When ordered Mg0.6Zn0.4O (space group #12) is calculated with r2SCAN meta-GGA, the density is 4.46 g/cm³, the energy above competing phases is 58 meV/atom and the cohesive energy is 4.61 eV/atom. When IrPt2O6 (space group #60) is calculated with r2SCAN meta-GGA, the volume is 10.7 Å³ per atom. In experiments on VN (Fm-3m), the work function is 2.75 eV (thermionic emission). When the WC-type vanadium(III) nitride(11-20) surface is calculated with r2SCAN meta-GGA, the work function is 4.18 eV. When jacutingaite (Pt2HgSe3) is calculated with a Pourbaix diagram (r²SCAN, with tabulated energies of ions and oxides), the share of its atoms other than O and H that dissolve or leave as gas at pH 1 and 0.8 V is 50 %, the volume of the solids with oxygen that it turns into at pH 1 and 0.8 V, over its own is 0.0 and the driving force to decompose in water at pH 1 and 0.8 V is 0.05 eV per atom. Measurements on MnB2 (P6/mmm) find a saturation moment per atom of 0.0633 μB (AlB2 type). We ran r2SCAN meta-GGA on AlB2-type manganese diboride and found that its net moment is 0.00 μB per atom. When CrNbVO6 (space group P-421m) (double counting: following, bands: r2scan, kelvin: 600) is calculated with r²SCAN+DMFT at 600 K, paramagnetic, the paramagnet's largest lasting local moment along one axis by DMFT is 2.90 μB. When the B2 TcTi(110) surface is calculated with r2SCAN meta-GGA, the surface energy is 2.64 J/m². When Na3SrCrW2ReO12 (space group P2/c) is calculated with r²SCAN+U, the volume is 11.4 Å³ per atom. When PNTe (space group P1) is calculated with r²SCAN+rVV10, the density is 4.44 g/cm³, the energy above competing phases is 93 meV/atom and the cohesive energy is 3.77 eV/atom. We ran r2SCAN meta-GGA on Nb5Sr4O15 (space group #12) and found that its energy of formation is -3.12 eV per atom. When ordered Sc0.5Ga0.5N (space group #156) is calculated with HSE06 hybrid DFT, the theoretical least direct gap is 3.71 eV and the theoretical band gap with spin-orbit coupling is 3.70 eV. We ran r²SCAN+rVV10 on BiP2O6F (space group P-1) and found that its energy of formation is -2.23 eV per atom. When Mg2Ag2O3 (space group #141) is calculated with r²SCAN+rVV10, the energy of formation is -1.53 eV per atom. When MoB2O6 (space group #31) is calculated with r2SCAN meta-GGA, the density is 2.98 g/cm³, the energy above competing phases is 61 meV/atom and the cohesive energy is 6.17 eV/atom. We ran DFT (PBEsol) on TiCuBaTe3 (space group #63) and found that its energy of formation is -0.86 eV per atom. We ran r2SCAN meta-GGA on B2S (space group #164) and found that its net moment is 0.00 μB per atom. We ran HSE06 hybrid DFT on scandium(III) fluoride (space group #62) and found that its theoretical band gap is 8.34 eV. When GaSi2 (space group #65) is calculated with r2SCAN meta-GGA, the density is 3.57 g/cm³, the energy above competing phases is 62 meV/atom, the cohesive energy is 4.00 eV/atom and the states at Fermi level is 0.13 per eV per atom. We ran HSE06 hybrid DFT on YbLi2GeS4 (space group #121) and found that its theoretical band gap is 2.01 eV. Experimentally, NaNiO2 (C2/m) has a volume of 9.98 Å³/atom (diffraction). We ran HSE06 hybrid DFT on sodium nickel dioxide (space group #152) and found that its volume is 12.8 Å³ per atom. When TiSn3Sb5 (space group Pm) is calculated with DFT (PBEsol), the net moment is 0.00 μB per atom. When ZrAlMnO5 (space group #9) is calculated with r²SCAN+U (remark: the magnetic order is undecided), the net moment is 0.50 μB per atom. We ran PBEsol+DMFT at 600 K with a fixed double counting on TiNb2S4 (space group Pnnm) (double counting: fixed, bands: pbesol, kelvin: 600) and found that its magnetic ions' share of the states at the poorer edge of the gap by DMFT, taken as 0 if there is no gap or a wide band sets it is 0.00 %. We ran the RPA on two polymorphs on zinc monoxide (space group #216) and found that its correction by the RPA to the energy above the start is 0.0 meV per atom, its energy above the start by the RPA is 0.0 meV per atom and its lowering by the RPA of the energy above the start is 0.0 meV per atom. When Ga6FeLa (space group #123) is calculated with r2SCAN meta-GGA, the energy of formation is -0.38 eV per atom. When Ni4Co2Ge3 (space group #62) is calculated with r2SCAN meta-GGA, the largest atomic moment is 1.47 μB, the magnetisation is 0.00 T, the size of the spin polarisation at Fermi level is 0.00 % and the lead of parallel spins over the best other order is -31 meV per magnetic atom. We ran phonons alone in PBEsol, with the spins held in order, at 300 K on LuScFe8B2 (space group P6/mmm) and found that its phonon-limited resistivity at 300 K is 33.51 μΩ cm and its phonon-limited mean free path of electrons at 300 K is 4.8 nm. We ran r2SCAN meta-GGA on Co2MnP (space group #225) and found that its energy of formation is -0.33 eV per atom. When GdBaO (space group #139) is calculated with r2SCAN meta-GGA, the net moment is 0.12 μB per atom. We ran r²SCAN+rVV10 on Fe2Mg2Se5 (space group #12) and found that its density is 4.94 g/cm³, its energy above competing phases is 83 meV/atom and its cohesive energy is 3.78 eV/atom. We ran r²SCAN+rVV10 on SnPbS2 (space group #166) and found that its shear modulus is 34 GPa and its Young's modulus is 85 GPa. When Ir3O5 (space group #51) is calculated with r2SCAN meta-GGA, the density is 12.20 g/cm³, the energy above competing phases is 80 meV/atom, the cohesive energy is 5.26 eV/atom and the states at Fermi level is 0.55 per eV per atom.